First-principles data

At the LAK level, Ga$_{4}$Sb$_{3}$N (space group P$\bar{4}$3m, No. 215) shows an electronic DOS in a window of about ±0.2 eV centered on the Fermi energy of 0.365 states/eV per atom.
At the PBEsol level, ZrPb$_{3}$C$_{4}$ (space group Pm, No. 6) (P = 3 GPa) shows an electronic DOS in a window of about ±0.2 eV centered on the Fermi energy of 0.265 states/eV per atom.
At the LDA level, AuYO$_{2}$ (space group P4mm, No. 99) (cell parameters taken from AuInO$_{2}$) shows an electronic DOS in a window of about ±0.2 eV centered on the Fermi energy of 0.421 states/eV per atom and a Fermi velocity averaged over the Fermi surface of 2.277 10⁵ m/s.
At the LDA level, BiSbO$_{2}$Te$_{2}$ (space group Cmmm, No. 65) shows an electronic DOS in a window of about ±0.2 eV centered on the Fermi energy of 0.366 states/eV per atom.
According to PBEsol, InGa$_{3}$N$_{2}$As$_{2}$ (space group Pm, No. 6) has an electronic DOS in a window of about ±0.2 eV centered on the Fermi energy of 0.126 states/eV per atom.
At the PBE level, Mo (space group Im$\bar{3}$m, No. 229) shows an electronic DOS in a window of about ±0.2 eV centered on the Fermi energy of 0.618 states/eV per atom and a Fermi velocity averaged over the Fermi surface of 8.074 10⁵ m/s.
According to PBEsol, Ta2Nb2CN3 (space group P3m1) has an electronic DOS in a window of about ±0.2 eV centered on the Fermi energy of 0.261 states/eV per atom.
At the revPBE level, Hf$_{2}$RuNiSi$_{2}$ (space group R$\bar{3}$m, No. 166) (remark: doubtful) shows an electronic DOS in a window of about ±0.2 eV centered on the Fermi energy of 0.269 states/eV per atom.
According to LDA, L11 AgSbTe$_{2}$ has an electronic DOS in a window of about ±0.2 eV centered on the Fermi energy of 0.286 states/eV per atom and a Fermi velocity averaged over the Fermi surface of 7.497 10⁵ m/s.
According to PW91, a 2D sheet of MoZrSe$_{4}$ (cell parameters taken from MoReSe$_{4}$) has an electronic DOS in a window of about ±0.2 eV centered on the Fermi energy of 0.636 states/eV per atom.
According to r²SCAN, CsCl-type NiMn has an electronic DOS in a window of about ±0.2 eV centered on the Fermi energy of 0.529 states/eV per atom, a Fermi velocity averaged over the Fermi surface of 4.721 10⁵ m/s, a spin polarisation near the Fermi level of -41.84 % and a highest spin moment of any atom of 3.834 μ_B.
According to PBEsol, HfZrN$_{2}$ (space group P4/mmm, No. 123) (+1% equibiaxial strain in (100)) has an electronic DOS in a window of about ±0.2 eV centered on the Fermi energy of 0.304 states/eV per atom, a Fermi velocity averaged over the Fermi surface of 10.25 10⁵ m/s, a total energy per atom referenced to zero strain of 3.767 meV atom⁻¹ and an average in-plane stress (σ$_{xx}$ + σ$_{yy}$)/2 (tensile > 0) of 5.255 GPa.
According to PBE, MgLuIn$_{3}$Al$_{3}$ (space group P$\bar{4}$m2, No. 115) has an electronic DOS in a window of about ±0.2 eV centered on the Fermi energy of 0.421 states/eV per atom.
According to PBE, Ca2CdSnS4 (space group P4/mmm) (on the lattice of Ca2CdZnS4) has an electronic DOS in a window of about ±0.2 eV centered on the Fermi energy of 0.086 states/eV per atom.
At the r2SCAN+rVV10 level, 1T-TaSe$_{2}$ (space group P$\bar{3}$m1, No. 164) shows an electronic DOS in a window of about ±0.2 eV centered on the Fermi energy of 0.519 states/eV per atom and a Fermi velocity averaged over the Fermi surface of 5.197 10⁵ m/s.
According to rev-vdW-DF2, CdI2-type PtSe$_{2}$ (cell parameters taken from PtS$_{2}$) has an electronic DOS in a window of about ±0.2 eV centered on the Fermi energy of 0.303 states/eV per atom, a Fermi velocity averaged over the Fermi surface of 4.936 10⁵ m/s, a polycrystalline shear modulus in the Voigt-Reuss-Hill approximation of 51.20 GPa, a polycrystalline Young's modulus (Hill) of 135.0 GPa, a single-crystal elastic constant C11 of 241.1 GPa and a single-crystal elastic constant C12 of 108.1 GPa.
According to PBE, NbW$_{2}$CN$_{2}$ (space group P$\bar{6}$m2, No. 187) (-2.4% equibiaxial strain in (0001)) has an electronic DOS in a window of about ±0.2 eV centered on the Fermi energy of 0.281 states/eV per atom.
According to WC, CoPtNi$_{6}$ (space group P4/mmm, No. 123) has an electronic DOS in a window of about ±0.2 eV centered on the Fermi energy of 1.419 states/eV per atom, a spin polarisation near the Fermi level of -72.01 % and a highest spin moment of any atom of 1.793 μ_B.
At the r²SCAN level, Zr$_{2}$TaMoSi$_{4}$ (space group Pmm2, No. 25) shows an electronic DOS in a window of about ±0.2 eV centered on the Fermi energy of 0.462 states/eV per atom.
At the LDA level, fcc Ni shows an electronic DOS in a window of about ±0.2 eV centered on the Fermi energy of 1.733 states/eV per atom, a Fermi velocity averaged over the Fermi surface of 2.755 10⁵ m/s, a spin polarisation near the Fermi level of -78.61 %, a highest spin moment of any atom of 0.593 μ_B, a polycrystalline shear modulus in the Voigt-Reuss-Hill approximation of 118.8 GPa and a polycrystalline Young's modulus (Hill) of 310.1 GPa. In experiments on Ni (Fm-3m), the ordered moment is 0.62 μB (for Ni, neutron scattering), the shear modulus is 75 GPa (fcc) and the Young's modulus is 210 GPa (298 K).
At the revTPSS level, Nb$_{2}$S$_{3}$Se (space group P3m1, No. 156) shows an electronic DOS in a window of about ±0.2 eV centered on the Fermi energy of 0.868 states/eV per atom.
According to rev-vdW-DF2, AlB2-type YB2 (space group P6/mmm) has an electronic DOS in a window of about ±0.2 eV centered on the Fermi energy of 0.325 states/eV per atom, a Fermi velocity averaged over the Fermi surface of 6.031 10⁵ m/s, a polycrystalline shear modulus in the Voigt-Reuss-Hill approximation of 152.1 GPa, a polycrystalline Young's modulus (Hill) of 349.6 GPa, a single-crystal elastic constant C11 of 359.9 GPa and a single-crystal elastic constant C12 of 51.60 GPa.
According to PBE, NbHf$_{2}$MoC$_{4}$ (space group Cmm2, No. 35) has an electronic DOS in a window of about ±0.2 eV centered on the Fermi energy of 0.729 states/eV per atom.
At the PBEsol level, a 2D sheet of MoReS$_{4}$ (cell parameters taken from MoReSe$_{4}$) shows an electronic DOS in a window of about ±0.2 eV centered on the Fermi energy of 0.468 states/eV per atom.
According to r²SCAN, PtNiGeSi (space group P21) has an electronic DOS in a window of about ±0.2 eV centered on the Fermi energy of 0.395 states/eV per atom.
According to r²SCAN, CdZnSe$_{2}$ (space group R$\bar{3}$m, No. 166) (remark: doubtful) has an electronic DOS in a window of about ±0.2 eV centered on the Fermi energy of 0.113 states/eV per atom.
According to PBEsol, HfN (space group P6$_{3}$mc, No. 186) has an electronic DOS in a window of about ±0.2 eV centered on the Fermi energy of 0.705 states/eV per atom, a Fermi velocity averaged over the Fermi surface of 3.811 10⁵ m/s, a polycrystalline shear modulus in the Voigt-Reuss-Hill approximation of 40.32 GPa, a polycrystalline Young's modulus (Hill) of 113.4 GPa, an E − E(P63/mmc) of 507.1 meV atom⁻¹ and a Poisson's ratio (Hill) of 0.406. Experiment gives HfN (Fm-3m) a shear modulus of 141 GPa (isotropic average). Experiment gives HfN (cubic, Fm-3m) a Poisson's ratio of 0.25. Experiment gives HfN (rock salt, Fm-3m) a Young's modulus of 498 GPa (orientation average from single-crystal elastic constants).
At the revPBE level, Li$_{2}$CdSn (space group Fm$\bar{3}$m, No. 225) shows an electronic DOS in a window of about ±0.2 eV centered on the Fermi energy of 0.354 states/eV per atom and a Fermi velocity averaged over the Fermi surface of 9.203 10⁵ m/s.
According to LAK, HfTaNb2N4 (space group P3m1) (on the lattice of TiTaNb2N4) has an electronic DOS in a window of about ±0.2 eV centered on the Fermi energy of 0.218 states/eV per atom.
According to LDA (VWN), NaCl-type CuI (remark: doubtful) has an electronic DOS in a window of about ±0.2 eV centered on the Fermi energy of 0.284 states/eV per atom.
According to PBE, Ru$_{2}$CB (space group R$\bar{3}$m, No. 166) has an electronic DOS in a window of about ±0.2 eV centered on the Fermi energy of 0.479 states/eV per atom and a Fermi velocity averaged over the Fermi surface of 4.454 10⁵ m/s.
According to PBE+D3(BJ), Al2Cu (space group Immm) has an electronic DOS in a window of about ±0.2 eV centered on the Fermi energy of 0.348 states/eV per atom.